r²SCAN run on tetragonal CuNa5O2S (#123) finished: average volume per atom = 18.4 Å³/atom; vs experiment: volume 18.84 Å³/atom (diffraction)
r²SCAN+U run on tetragonal Cr2Ba2CsF11 (#139) finished: average volume per atom = 17.2 Å³/atom; vs experiment: volume 17.24 Å³/atom (293 K, diffraction)